1. MgTiTe in I4/mmm: r2SCAN+rVV10 maximum on-site magnetic moment 0.53 μB, saturation magnetisation μ_0M_s 0.00 T, magnitude of the spin polarization at the Fermi level 0.00 %, energy advantage of parallel spin alignment over the best alternative arrangement -6 meV per magnetic atom
2. NiAs-type CrSe in P63/mmc: r2SCAN meta-GGA maximum on-site magnetic moment 3.71 μB, saturation magnetisation μ_0M_s 1.21 T, magnitude of the spin polarization at the Fermi level 100 %, energy advantage of parallel spin alignment over the best alternative arrangement 27 meV per magnetic atom [lab value: ordered moment 2.9 μB (powder, for Cr, in the basal plane, neutron diffraction)]
3. Ti2Zn3Si in Fmmm: r2SCAN meta-GGA (remark: the magnetic order is undecided) maximum on-site magnetic moment 0.26 μB, saturation magnetisation μ_0M_s 0.00 T, magnitude of the spin polarization at the Fermi level 0.00 %, energy advantage of parallel spin alignment over the best alternative arrangement -2 meV per magnetic atom
4. V2Mn2C3 in R-3m: r2SCAN meta-GGA maximum on-site magnetic moment 2.16 μB, saturation magnetisation μ_0M_s 0.00 T, magnitude of the spin polarization at the Fermi level 0.00 %, energy advantage of parallel spin alignment over the best alternative arrangement -30 meV per magnetic atom
5. Ni2CuC2 in R-3m: r2SCAN meta-GGA maximum on-site magnetic moment 0.80 μB, saturation magnetisation μ_0M_s 0.00 T, magnitude of the spin polarization at the Fermi level 0.00 %, energy advantage of parallel spin alignment over the best alternative arrangement -8 meV per magnetic atom
6. LiMn2Ga in P4/mmm: r2SCAN meta-GGA maximum on-site magnetic moment 3.91 μB, saturation magnetisation μ_0M_s 0.00 T, magnitude of the spin polarization at the Fermi level 0.00 %, energy advantage of parallel spin alignment over the best alternative arrangement -29.1 meV per magnetic atom
7. MgMn2Rh2P4 in P21/c: r2SCAN meta-GGA maximum on-site magnetic moment 2.64 μB, saturation magnetisation μ_0M_s 0.00 T, magnitude of the spin polarization at the Fermi level 0.00 %, energy advantage of parallel spin alignment over the best alternative arrangement -51 meV per magnetic atom
8. Fe2GeO5 in P21/c: r2SCAN meta-GGA maximum on-site magnetic moment 3.78 μB, saturation magnetisation μ_0M_s 0.00 T, energy advantage of parallel spin alignment over the best alternative arrangement -223.9 meV per magnetic atom
9. Ca2Fe2TaN5 in Cmc21: r2SCAN meta-GGA maximum on-site magnetic moment 3.19 μB, saturation magnetisation μ_0M_s 0.00 T, energy advantage of parallel spin alignment over the best alternative arrangement -591 meV per magnetic atom
10. BiMnRhSe4 in Pnma: r2SCAN+rVV10 maximum on-site magnetic moment 4.30 μB, saturation magnetisation μ_0M_s 0.00 T, energy advantage of parallel spin alignment over the best alternative arrangement -29 meV per magnetic atom
11. Fe3VO6 in Ibca: r2SCAN+U (remark: the magnetic order is undecided) maximum on-site magnetic moment 3.95 μB, saturation magnetisation μ_0M_s 0.00 T
12. Zr3Co3GaGe2 in P-62m: r2SCAN meta-GGA maximum on-site magnetic moment 1.52 μB, saturation magnetisation μ_0M_s 0.00 T, magnitude of the spin polarization at the Fermi level 0.00 %, energy advantage of parallel spin alignment over the best alternative arrangement -24 meV per magnetic atom
13. BaNiTiO4 in I4/mmm: r2SCAN+U maximum on-site magnetic moment 1.64 μB, saturation magnetisation μ_0M_s 0.00 T, energy advantage of parallel spin alignment over the best alternative arrangement -99 meV per magnetic atom
14. SrCoMoN3 in C2/m: r2SCAN meta-GGA (remark: the magnetic order is undecided) maximum on-site magnetic moment 1.75 μB, saturation magnetisation μ_0M_s 0.02 T, magnitude of the spin polarization at the Fermi level 60 %
15. Mn3AlB in Pm-3m: r2SCAN meta-GGA maximum on-site magnetic moment 2.96 μB, saturation magnetisation μ_0M_s 1.67 T, magnitude of the spin polarization at the Fermi level 21 %, energy advantage of parallel spin alignment over the best alternative arrangement 57.2 meV per magnetic atom
16. Cu3FeGa2Rh2O9 in P-6m2: r2SCAN+U (remark: the magnetic order is undecided) maximum on-site magnetic moment 3.59 μB, saturation magnetisation μ_0M_s 0.00 T
17. V2AsSe in P-6m2: r2SCAN+rVV10 maximum on-site magnetic moment 1.94 μB, saturation magnetisation μ_0M_s 0.00 T, energy advantage of parallel spin alignment over the best alternative arrangement -143 meV per magnetic atom
18. MgMn2MoO6 in R-3: r2SCAN+U maximum on-site magnetic moment 4.13 μB, saturation magnetisation μ_0M_s 0.00 T, energy advantage of parallel spin alignment over the best alternative arrangement -16 meV per magnetic atom
19. double perovskite NiMnIn2O6: r2SCAN+U maximum on-site magnetic moment 2.74 μB, saturation magnetisation μ_0M_s 0.56 T, energy advantage of parallel spin alignment over the best alternative arrangement 9 meV per magnetic atom [lab value: ordered moment 3 μB (for Mn, 1.5 K, neutron powder diffraction)]
20. BaCuB2O5 in C2: r2SCAN+U (remark: the magnetic order is undecided) maximum on-site magnetic moment 0.70 μB, saturation magnetisation μ_0M_s 0.10 T, energy advantage of parallel spin alignment over the best alternative arrangement 0.0 meV per magnetic atom
21. AuIrO4 in P21/c: r2SCAN meta-GGA (remark: the magnetic order is undecided) maximum on-site magnetic moment 0.18 μB, saturation magnetisation μ_0M_s 0.09 T, magnitude of the spin polarization at the Fermi level 55 %, energy advantage of parallel spin alignment over the best alternative arrangement 0.0 meV per magnetic atom
22. HfMnSn2 in P21: r2SCAN meta-GGA maximum on-site magnetic moment 3.96 μB, saturation magnetisation μ_0M_s 0.00 T, magnitude of the spin polarization at the Fermi level 0.00 %, energy advantage of parallel spin alignment over the best alternative arrangement -123 meV per magnetic atom
23. TiOs3O8 in Immm: r2SCAN meta-GGA (remark: the magnetic order is undecided) maximum on-site magnetic moment 0.16 μB, saturation magnetisation μ_0M_s 0.04 T, magnitude of the spin polarization at the Fermi level 14 %, energy advantage of parallel spin alignment over the best alternative arrangement 0.0 meV per magnetic atom
24. Rh3B7O13Br in F-43c: r2SCAN meta-GGA maximum on-site magnetic moment 0.58 μB, saturation magnetisation μ_0M_s 0.00 T, energy advantage of parallel spin alignment over the best alternative arrangement -194 meV per magnetic atom